Ti4C3 (titanium carbide) [I4/mmm] was studied in MACE-MPA-0 (machine-learned potential), where its formation energy equals -0.80 eV/atom.
Within AM05, In2Si2O7 [C2/m] is found to have a volume of 12.2 Å³/atom. Experimentally, In2Si2O7 (C2/m) has a volume of 11.89 Å³/atom (300 K, diffraction).
V5RuGe2 (vanadium ruthenium germanide) [P-4m2] was studied in DFT-r2SCAN, where its formation energy equals -0.48 eV/atom.
Y3TiN4 (yttrium titanium nitride) [Cmmm] was studied in DFT-HSE06, where its density of states within about 0.2 eV of the Fermi level equals 0.170 states/eV per atom.
ordered Ga0.4Al0.6P0.8As0.2 [Imm2] (-2.4% biaxial strain parallel to (010)) was studied in GFN1-xTB (tight binding), where its volume equals 21.2 Å³/atom.
Within HSEsol+SOC, intermetallic Ta2Al [P63/mmc] (remark: without LO-TO splitting) is found to have a highest zone-center phonon of 370 cm-1.
ordered Al0.75Ga1.25SiO5 [P1] was studied in r²SCAN+D3(BJ) (remark: doubtful: it includes the strain energy of another functional's geometry), where its energy of mixing from Al2SiO5 and Ga2SiO5 in the Pnnm structure equals 4.427 meV/atom.
D019 WCo3 [P63/mmc] was studied in HSEsol, where its magnetic moment equals 0.62 μB/atom.
Within DFT-r2SCAN, SrMoF6 [C2/m] (+0.75% biaxial strain in the (100) plane) (remark: doubtful: it relaxed to a cell whose proportions differ from the given one's by over 8%) is found to have a largest spin moment on one atom of 1.241 μB, an energy relative to the unstrained cell of 0.623 meV/atom and a mean in-plane stress, positive in tension of 0.931 GPa.
HfTaNbSi6 (hafnium tantalum niobium silicide) [P2] was studied in BEEF-vdW, where its formation energy equals -0.49 eV/atom.
Within DFT-HSE06, Ca2CuAuZn4Sn2 [Amm2] is found to have a formation energy of -0.33 eV/atom.
Within DFT-HSE06, Ca4Bi6O13 [Amm2] is found to have a computed band gap of 2.97 eV. Experimentally, it has a band gap of 2.82 eV (powder, diffuse reflectance).
ordered Hf0.5Ti0.5SeTe [P3m1] was studied in rVV10, where its volume equals 27.1 Å³/atom.
Within optB88-vdW, AsSeCl [C2/m] (under 1 GPa) is found to have a volume of 24.2 Å³/atom.
Within PET-MAD-S 1.6 (machine-learned potential), germanium telluride [R-3m] (remark: doubtful: it includes the strain energy of another functional's geometry) is found to have an energy relative to the R3m structure of -10.43 meV/atom.
CsLiCdTe2 (cesium lithium cadmium telluride) [I-4m2] was studied in DFT-PBEsol, where its formation energy equals -0.88 eV/atom.